First-principles data

Lu2Co3NiSi4 in Ibam, Ibam order with 50% unlike pairs by r2SCAN+rVV10 => DOS within ~0.4 eV of E_F 0.576 states/eV per atom
intermetallic Mg2Y3 in P4/mmm, at 1.5 GPa by DFT (PBEsol) => DOS within ~0.2 eV of E_F 1.260 states/eV per atom
WAu5 in Cmmm by DFT (r2SCAN) => cell volume per atom 17.2 Å3/atom
Hf2Te3SeCl4 in Cm, on the lattice of Hf2Te3SCl4 by HSE06+D3 => calculated lowest direct bandgap 1.291 eV
D019 Ni3Sn, at 4 GPa by DFT (PBEsol) => calculated energy gap 0.00 eV; vs measured: Ni3Sn (P63/mmc) at ambient pressure: band gap 0 eV (metallic, no gap)
Cu3AuS2 (copper gold sulfide) in R32 by DFT (r2SCAN) => cell volume per atom 18.9 Å3/atom
intermetallic BaAgCu2 in R-3m by PET-OMat-S (machine-learned potential) => elastic modulus C44 10.27 GPa, Poisson's ratio from the Hill-averaged bulk and shear moduli 0.344, polycrystalline longitudinal sound velocity 3.063 km/s, polycrystalline shear wave velocity 1.493 km/s, elastic Debye temperature θ_D 172.7 K
tristrontium aluminate in I4/mmm, -2.4% biaxial strain in the (100) plane by DFT (PBEsol) => m_e* 0.58 mₑ
intermetallic TiNbRh2Cu in Ama2, on the lattice of TiNbCo2Cu by DFT (PBEsol) => DOS within ~0.4 eV of E_F 0.711 states/eV per atom
intermetallic Pd2MnGa in Fm-3m, on the lattice of Co2MnGa by DFT (PBEsol) => DOS within ~0.2 eV of E_F 0.496 states/eV per atom, average v_F 5.215 10⁵ m/s, spin polarisation in the vicinity of the Fermi level -29.09 %, elastic modulus C11 459.9 GPa, elastic modulus C12 483.9 GPa, elastic modulus C44 211.6 GPa
ordered Mg0.5Zn0.5CuO2 in Pmm2 by r2SCAN+rVV10 => magnetic moment per atom 0.19 μB per atom
Ba2CuO2ClBr in I4mm by GAM => cell volume per atom 22.7 Å3/atom
InSH in P-6m2, on the lattice of ScSH by DFT (PBEsol) => bulk modulus B 186 GPa
ordered In0.8Ga0.2Sb0.4As0.6 in Cm by PET-OMAD-S (machine-learned potential) => cell volume per atom 29.5 Å3/atom
intermetallic Hf2Ir2Zn in P4/mbm by MS0 => DOS within ~0.2 eV of E_F 0.650 states/eV per atom
Pt2Cu2Mn in R-3m, on the lattice of Pt2Cu2Al by HISS => calculated energy gap 0.00 eV